Simulation summary

When K4GaBr5 (space group I4) is calculated with TASK, the calculated Eg^dir is 4.984 eV.

We ran hybrid DFT (HSE06) on ordered Cd0.4Hg0.4Zn0.2Se (space group R3m) (+1.2% biaxial strain in the (10-10) plane) and found that its calculated Eg^dir is 0.516 eV, its strain energy is 1.961 meV/atom and its average in-plane stress (tensile positive) is 0.944 GPa.

We ran DD-RSH-CAM on Mg6PbO8 (space group Fm-3m) and found that its calculated Eg^dir is 5.520 eV.

When WMo3Te8 (space group Imm2) (+1.5% biaxial strain in the (010) plane) is calculated with GW (G0W0 from r²SCAN), the calculated Eg^dir is 1.211 eV.

When ScGeSbSe4 (space group R3m) is calculated with r²SCAN+rVV10, the calculated Eg^dir is 0.338 eV.

We ran DD-r²SCANH on orthorhombic KNbO3 (+1.6% biaxial strain in the (010) plane, other dimensions held) and found that its calculated Eg^dir is 5.069 eV.

When SiC (space group P-6m2) (at 3 GPa) is calculated with r²SCAN0, the calculated Eg^dir is 3.531 eV. In experiments on SiC (cubic, F-43m) at ambient pressure, the smallest direct gap is 6.0 eV (300 K).

When 2H-MoTe2 (-3% biaxial strain in the (0001) plane) is calculated with hybrid DFT (HSE06), the calculated Eg^dir is 1.618 eV. In experiments on MoTe2 (P63/mmc), the smallest direct gap is 1.06 eV (roughly, as the A exciton's energy, at an unstated temperature, by spectroscopic ellipsometry, on exfoliated multilayer flakes).

We ran revTPSS on K3ScCl6 (space group R-3) (+1.6% uniaxial strain along [0001]) and found that its calculated Eg^dir is 4.493 eV.

When alpha-SnS (space group Pnma) (+2% biaxial strain in the (100) plane) is calculated with LAK, the calculated Eg^dir is 2.196 eV. Measurements on unstrained SnS (orthorhombic layered Pmcn, Pnma) find a smallest direct gap of 1.29 eV (300 K, polarised photoluminescence).

When ordered Mg0.2Cd0.8Se (space group R3m) (-1.2% biaxial strain in the (0001) plane) is calculated with hybrid DFT (HSE06), the calculated Eg^dir is 1.721 eV, the strain energy is 2.278 meV/atom and the average in-plane stress (tensile positive) is -1.076 GPa.

We ran r²SCAN0 on Li2YAlSe2S2 (space group C2) and found that its calculated Eg^dir is 4.907 eV.

We ran DD-RSH-CAM on VCoSi (space group F-43m) (+1.6% biaxial strain in the (001) plane) and found that its calculated Eg^dir is 1.406 eV.

We ran DFT (r2SCAN) on ordered Mg0.2Cd0.8S0.4Se0.6 (space group R3m) (-3% uniaxial strain along [0001]) and found that its calculated Eg^dir is 1.431 eV.

When Cs2PdBr3Cl (space group Amm2) is calculated with hybrid DFT (HSE06), the calculated Eg^dir is 2.970 eV.

We ran hybrid DFT (HSE06) on K2PbHfTe4 (space group P2/m) and found that its calculated Eg^dir is 1.009 eV and its harmonic mean of the directional hole effective masses is 0.367 mₑ.